First-principles data

crystal; space group; case; theory; remark; result; measured
Zn2AlTaO6; Fm-3m; -; MACE-MPA-0 (machine-learned potential); -; volume 11 A^3/atom; -
ordered In0.25Ga0.75N; Cm; ε_biax = -1.5% in the (100) plane; PET-OMAD-S+D3(BJ) (machine-learned potential); -; "energy difference ΔE with respect to the unstrained lattice 6.096 meV per atom; average in-plane stress (tensile positive) -5.465 GPa"; -
YSc2InN4; I-4m2; -; PET-MAD-S 1.6 (machine-learned potential); without LO-TO splitting; top zone-centre optical mode 513 cm^-1; -
WMoS2Se2; P-6m2; +1% strain along [1-100], no Poisson relaxation; GFN1-xTB (tight binding); doubtful: it relaxed to a cell whose proportions differ from the given one's by over 8%; conduction-band effective mass 0.82 mₑ; -
TlGaAlP3; Imm2; -; PET-MAD-S 1.6 (machine-learned potential); -; "Hill shear modulus 39.45 GPa; Young's modulus (Voigt–Reuss–Hill average) 100.3 GPa; Poisson's ratio (Hill) 0.271; longitudinal acoustic velocity (polycrystalline average) 5.098 km/s; transverse sound velocity v_t of the polycrystalline aggregate 2.858 km/s; Debye temperature from elastic wave velocities 335.1 K"; -
ordered Hf0.25Zr0.75O2; Amm2; ε_biax = +3% in the (010) plane; PBE0@PBE; -; computed lowest direct bandgap 6.886 eV; -
Mg2PbPBr3; P4/mmm; -; GGA-PBEsol; -; volume 26 A^3/atom; -
Sn2Si6C7Ge; P3m1; +0.8% biaxial strain in the (0001) plane; LDA; doubtful; energy difference ΔE with respect to the unstrained lattice 2.008 meV per atom; -
Zr2Al3C4; P63/mmc; +1% biaxial strain in the (11-20) plane; GGA-PBE; -; computed band gap 0.0 eV; -
ordered Hf0.25Zr0.75Se2; Cmmm; -; revTPSS; doubtful: it includes the strain energy of another functional's geometry; formation enthalpy -1.0 eV atom⁻¹; -
MnFeAl2Sn2; P-4m2; (001) plane strained biaxially by -3.6%, remaining dimensions unchanged; r²SCAN+rVV10; -; "density of states within about 0.2 eV of the Fermi energy 0.333 states/eV per atom; spin polarization near E_F 33.86 %; max. atomic spin moment m_s 2.584 Bohr magnetons"; -
KZnLaH6; P3m1; -; GGA-PBEsol; -; conduction-band effective mass 0.52 mₑ; -
HfZr2SiO8; Pm; -; rSCAN; -; computed band gap 3.3 eV; -
SrCuNiAs2; I-4m2; +3% strain applied along the [100] axis; LDA; -; computed band gap 0.0 eV; -
ordered Sc0.8Ga0.2N; R-3m; -; GGA-PBEsol; -; "lattice parameter a 3.142 Å; lattice parameter c 38.00 Å; density 4.899 g/cm^3; mean nearest-neighbor separation 2.206 Å"; -
Ag4MgGe; P-6m2; -; SevenNet-l3i5 (machine-learned potential); without LO-TO splitting; top zone-centre optical mode 241 cm^-1; -
CaY2CrO6; R-3; -; GGA-PBE; -; computed band gap 0.0 eV; -
AgInW2O8; P2/c; -; PBE0@PBE; -; computed lowest direct bandgap 4.750 eV; AgInW2O8 (P2/c): band gap 3.12 eV (nanostructure, UV-vis diffuse reflectance)
Hg2SeTe; P3m1; -; Stillinger-Weber (force field); without LO-TO splitting; top zone-centre optical mode 206 cm^-1; -
Cs2S3; Cmc21; on the lattice of Cs2Se3; GGA-PBEsol; -; computed band gap 1.4 eV; -
GaAl4P5; Cm; +1% biaxial strain in the (001) plane; GGA-PBEsol; -; "longest Al bond length in the first coordination shell 2.383 Å; lattice strain Δd/d_0 of the (001) planes -0.818 %"; -
B2 CoFe; Pm-3m; -1% strain applied along the [110] axis; GGA-PBE; -; "density of states within about 0.2 eV of the Fermi energy 0.722 states/eV per atom; Fermi-surface average of v_F 3.422 10⁵ m/s; spin polarization near E_F -61.90 %; max. atomic spin moment m_s 2.764 Bohr magnetons; energy difference ΔE with respect to the unstrained lattice 0.919 meV per atom; uniaxial stress (+ tensile, − compressive) -2.370 GPa"; unstrained CoFe (Pm-3m): ordered moment 2.9 μB (for Fe)
NiPd; R-3m; -; GGA-PBEsol; -; "density of states within about 0.2 eV of the Fermi energy 1.599 states/eV per atom; Fermi-surface average of v_F 2.885 10⁵ m/s; spin polarization near E_F -74.87 %; max. atomic spin moment m_s 0.771 Bohr magnetons"; -
MgHg3Ti2Se8; C2; -; PET-OMAD-S+D3(BJ) (machine-learned potential); -; "Hill shear modulus 12.45 GPa; Young's modulus (Voigt–Reuss–Hill average) 33.44 GPa; Poisson's ratio (Hill) 0.343; longitudinal acoustic velocity (polycrystalline average) 2.840 km/s; transverse sound velocity v_t of the polycrystalline aggregate 1.389 km/s; Debye temperature from elastic wave velocities 159.1 K"; -